Computed values

VReS3Se [P3m1]
functional: PBE+D3(BJ)
formation energy per atom: -0.7 eV per atom

SnSi4C5 [No. 156]
functional: GGA-PBEsol
formation energy per atom: 0.0 eV per atom

ZnPbSeTe [No. 156]
functional: GGA-PBE
formation energy per atom: -0.4 eV per atom

CaPbZr2O6 [I-42m]
functional: GGA-PBEsol
formation energy per atom: -2.9 eV per atom

indium monobismuthide [No. 59]
functional: vdW-DF2
formation energy per atom: 0.0 eV per atom

NbIr6Ge6 [P6/mmm]
functional: RPBE
remark: doubtful: it includes the strain energy of another functional's geometry
formation energy per atom: -0.1 eV per atom

B5N3As2 [No. 44]
functional: LAK
remark: doubtful: it includes the strain energy of another functional's geometry
formation energy per atom: -0.2 eV per atom

GdAu2Ga2 [No. 129]
functional: PBE+U
formation energy per atom: -0.6 eV per atom

HfSnGe3SiN8 [No. 6]
functional: PET-OMat-S (machine-learned potential)
formation energy per atom: -0.4 eV per atom

ScGa3C3 [No. 187]
functional: GGA-PBEsol
formation energy per atom: 0.6 eV per atom

TiSn2HfO8 [No. 2]
functional: MS2
remark: doubtful: it includes the strain energy of another functional's geometry
formation energy per atom: -2.5 eV per atom

Si3Ge2Sn [No. 156]
functional: PET-MAD-S 1.6 (machine-learned potential)
formation energy per atom: 0.1 eV per atom

TiCrC2 [No. 166]
functional: GGA-PBEsol
formation energy per atom: -0.4 eV per atom

Zr4S2SeTe5 [No. 6]
functional: r²SCAN+rVV10
remark: doubtful: it includes the strain energy of another functional's geometry
formation energy per atom: -1.2 eV per atom

RhCd2 [No. 123]
functional: r²SCAN
remark: doubtful: it includes the strain energy of another functional's geometry
formation energy per atom: -0.2 eV per atom

Ir4Ga3Si [No. 229]
functional: GGA-PBE
formation energy per atom: -0.3 eV per atom

GeSiCSn [P3m1]
functional: r²SCAN
formation energy per atom: 0.5 eV per atom

D022 titanium trialuminide
functional: GGA-PBEsol
formation energy per atom: -0.4 eV per atom
measured: formation enthalpy -147.7 kJ/mol (298 K, direct reaction calorimetry)

Ag3Cl2F [No. 139]
functional: GGA-PBEsol
formation energy per atom: -0.6 eV per atom

Cd6Se5Te [P3m1]
functional: revPBE
remark: doubtful: it includes the strain energy of another functional's geometry
formation energy per atom: -0.6 eV per atom

RuCo4Si10 [C2/m]
functional: GGA-PBE
formation energy per atom: -0.4 eV per atom

Ni3Sn3Sb [No. 8]
functional: GGA-PBE
formation energy per atom: -0.2 eV per atom

yttrium sesquioxide [No. 134]
functional: GGA-PBEsol
formation energy per atom: -3.2 eV per atom
measured: Y2O3 (C): formation enthalpy -1905.3 kJ/mol, or -3.9494 eV/atom (298 K)

InY3Al2N6 [P3m1]
functional: GGA-PBEsol
remark: doubtful: it includes the strain energy of another functional's geometry
formation energy per atom: -1.1 eV per atom